Calculated properties

formula & space group & system & functional & remark & calculated VBM–CBM gap [eV] & experiment \\
\hline
monoclinic K$_2$CuF$_2$Br$_2$ & C2/m & - & PBEsol+DMFT & - & 3.4 & - \\
monoclinic Ga$_4$AlP$_3$NSb & Cm & - & DFT (PBEsol) & - & 0.0 & - \\
monoclinic Pt$_2$InF$_8$ & C2/m & +2% biaxial strain in the (010) plane & HISS & - & 0.0 & - \\
CsRb2InBr3Cl & Pm & - & DFT-LDA & - & 3.0 & - \\
cubic MgCd$_3$S$_4$ & P$\bar{4}$3m & -0.8% biaxial strain in the (001) plane & MN15-L & - & 2.3 & - \\
orthorhombic Sc$_2$InN$_3$ & Pmmm & - & HSE06 hybrid DFT & - & 1.7 & - \\
ThCr2Si2-type BaRh2As2 & I4/mmm & - & DFT (PBEsol) & - & 0.0 & - \\
trigonal ZnAl$_2$SnO$_6$ & P$\bar{3}$m1 & +0.8% biaxial strain in the (0001) plane & PBE0 & - & 1.2 & - \\
trigonal GaB$_2$P$_3$ & P3m1 & -1.6% biaxial strain in the (0001) plane & DFT (PBEsol) & - & 0.0 & - \\
trigonal Pb$_2$Zn$_2$S$_3$Se & P3m1 & - & SCAN & - & 0.9 & - \\
orthorhombic Ca$_3$Cu$_2$ & Immm & - & DFT (PBEsol) & - & 0.0 & - \\
hexagonal LiAuC$_2$ & P$\bar{6}$m2 & - & DFT-LDA & - & 0.9 & - \\
trigonal Li$_3$Lu$_2$ScTe$_6$ & P$\bar{3}$1m & - & DD-RSH-CAM & - & 1.7 & - \\
tetragonal BaCu$_2$Te$_2$ & I4/mmm & - & DFT-LDA & - & 0.0 & - \\
SrRu2GeAs & I4mm & +1% biaxial strain in the (001) plane & v2-sregTM & - & 0.0 & - \\
tetragonal Nb$_2$Hf$_2$GeSi & P4mm & - & HSE06 hybrid DFT & - & 0.0 & - \\
rhombohedral Na$_2$MgC$_2$O$_6$ & R$\bar{3}$m & - & PBEsol0 & - & 6.2 & - \\
orthorhombic Ag$_2$HgGeSe$_2$Te$_2$ & Fmm2 & +3% uniaxial strain along [100], other dimensions held & sX-LDA & - & 0.2 & - \\
NiGaF6 & R-3 & - & PBEsol+U & - & 2.1 & - \\
tetragonal Cu$_2$Ag & P4/nmm & on the lattice of Cu2Sn & HSE06 hybrid DFT & - & 0.0 & - \\
3R-Lu$_2$CCl$_2$ & - & - & rVV10 & doubtful: it relaxed to a cell whose proportions differ from the given one's by over 8% & 0.9 & - \\
hexagonal InScAu$_2$Si$_2$ & P$\bar{6}$m2 & - & LDA (VWN) & - & 0.0 & - \\
tetragonal Al$_2$SiTe & I$\bar{4}$2d & +2.25% shear strain between [001] and [100] & HSE06 hybrid DFT & - & 1.5 & - \\
orthorhombic HfSnO$_4$ & Cmmm & at 6 GPa & HSE06 hybrid DFT & - & 4.4 & - \\
monoclinic Sr$_2$Hf$_3$S$_8$ & C2/m & - & DFT (PBEsol) & - & 1.6 & - \\
Ge2Sn2TeSSe2 & Cm & - & HSE03 & - & 0.3 & - \\
tetragonal TiAg$_2$Zn & I4/mmm & - & r²SCAN-L & - & 0.0 & - \\
L12 AuTi$_3$ & - & - & r²SCAN+SOC & - & 0.0 & AuTi3 (A15, Pm-3n): band gap = 0 eV (a metal, no gap) \\
rhombohedral perovskite KNbO$_3$ & - & +1.5% uniaxial strain along [11-20] & r²SCAN+rVV10 & - & 2.5 & - \\
rhombohedral KNaBa$_2$Br$_6$ & R3 & +0.75% biaxial strain in the (0001) plane & HSE06 hybrid DFT & - & 5.6 & - \\
tetragonal CaCu$_2$GeSi & I4mm & - & HSE06 hybrid DFT & - & 0.0 & - \\
LiO & P-62m & - & PBEsol0 & - & 4.8 & LiO (P63/mmc): optical gap = 3.0 eV (powder, 295 K, UV/Vis diffuse reflectance) \\